{"formula": "Ru6Bi4O19", "sg": "P1", "xc": "r²SCAN", "ΔHf [eV atom⁻¹]": -1.14}
{"formula": "Sc18CsAs12Te9", "sg": "P-62m", "xc": "r²SCAN+rVV10", "ΔHf [eV atom⁻¹]": -1.51}
{"formula": "Zn19Ni10Ca", "sg": "P4/m", "xc": "r²SCAN", "ΔHf [eV atom⁻¹]": -0.17}
{"formula": "RbBiF4", "sg": "R-3m", "xc": "r²SCAN+U", "ΔHf [eV atom⁻¹]": -2.76}
{"formula": "CdI2-type GeS2", "xc": "optB86b-vdW", "ΔHf [eV atom⁻¹]": -0.27, "experiment": "GeS2 (phase not stated): formation enthalpy -125.4 kJ/mol (298 K)"}
{"formula": "LaTl3O3", "sg": "C2/m", "xc": "r²SCAN+rVV10", "ΔHf [eV atom⁻¹]": -1.70}
{"formula": "Ba2NbAs3", "sg": "Pnma", "xc": "r²SCAN+rVV10", "ΔHf [eV atom⁻¹]": -1.12}
{"formula": "ZrHfF8", "sg": "C2", "xc": "r²SCAN", "ΔHf [eV atom⁻¹]": -4.05}
{"formula": "SbO5As", "sg": "Pnma", "xc": "r²SCAN+rVV10", "ΔHf [eV atom⁻¹]": -1.42}
{"formula": "Co3Si4O12H2", "sg": "P-1", "xc": "r²SCAN+U+rVV10", "ΔHf [eV atom⁻¹]": -2.31}
{"formula": "MgCN2", "sg": "R-3m", "xc": "r²SCAN+rVV10", "ΔHf [eV atom⁻¹]": -0.80, "experiment": "formation enthalpy -60.3 kcal/mol (298 K)"}
{"formula": "Hf3CoCu3Si2", "sg": "P-62m", "xc": "r²SCAN+rVV10", "ΔHf [eV atom⁻¹]": -0.47}
{"formula": "Nd2Te3O12", "sg": "C2/c", "xc": "r²SCAN", "ΔHf [eV atom⁻¹]": -1.77}
{"formula": "CaRhO3", "sg": "Cmcm", "xc": "r²SCAN", "ΔHf [eV atom⁻¹]": -1.92}
{"formula": "Be4Mg3Te7", "sg": "C2", "xc": "r²SCAN", "ΔHf [eV atom⁻¹]": -0.68}
{"formula": "Co2PtGe4As2", "sg": "P21/c", "xc": "r²SCAN", "ΔHf [eV atom⁻¹]": -0.19}
{"formula": "AgSmSrBaO5", "sg": "Pmc2_1", "xc": "r²SCAN", "ΔHf [eV atom⁻¹]": -2.46}
{"formula": "Mn2As", "sg": "R-3m", "xc": "r²SCAN", "ΔHf [eV atom⁻¹]": -0.27}
{"formula": "CoGd16Si7O40", "sg": "P1", "xc": "r²SCAN", "ΔHf [eV atom⁻¹]": -3.46}
{"formula": "Al2Si2O7", "sg": "C2/m", "xc": "HSE", "ΔHf [eV atom⁻¹]": -2.94, "experiment": "Al2Si2O7 (metakaolinite): formation enthalpy -3341 kJ/mol (298 K)"}
{"formula": "NaTiS4", "sg": "P21/c", "xc": "r²SCAN+rVV10", "ΔHf [eV atom⁻¹]": -1.14}
{"formula": "TaMgTl3K8O3F12", "sg": "I4mm", "xc": "r²SCAN", "ΔHf [eV atom⁻¹]": -2.79}
{"formula": "Co2MnNb", "sg": "Imm2", "xc": "r²SCAN", "ΔHf [eV atom⁻¹]": -0.07}
{"formula": "BiHgRe2Nb2Ti2", "sg": "Cmcm", "xc": "r²SCAN", "ΔHf [eV atom⁻¹]": -0.25}
{"formula": "Cu2Ti2O", "sg": "P-3m1", "xc": "r²SCAN", "ΔHf [eV atom⁻¹]": -0.98}
{"formula": "clinopyroxene ZnCaGe2O6", "sg": "C2/c", "xc": "r²SCAN", "ΔHf [eV atom⁻¹]": -2.15}
{"formula": "LaSr3AsTe2Se", "sg": "R3m", "xc": "r²SCAN+rVV10", "ΔHf [eV atom⁻¹]": -2.03}
{"formula": "PdO2", "sg": "Pnnm", "xc": "r²SCAN+rVV10", "ΔHf [eV atom⁻¹]": -0.48}
{"formula": "W8Nb8GaInCs6O48", "sg": "P1", "xc": "r²SCAN+U", "ΔHf [eV atom⁻¹]": -2.55}
{"formula": "NbKO3", "sg": "C2/c", "xc": "GGA-PBEsol", "ΔHf [eV atom⁻¹]": -2.55, "experiment": "NbKO3 (orthorhombic perovskite, Amm2): formation enthalpy -1336 kJ/mol, or -2.769 eV/atom (powder, 298 K, oxide melt solution calorimetry with thermochemical cycle)"}
{"formula": "In4N3", "sg": "I-4m2", "xc": "r²SCAN+rVV10", "ΔHf [eV atom⁻¹]": -0.09}
{"formula": "Al12Zn", "sg": "R-3", "xc": "r²SCAN", "ΔHf [eV atom⁻¹]": 0.01}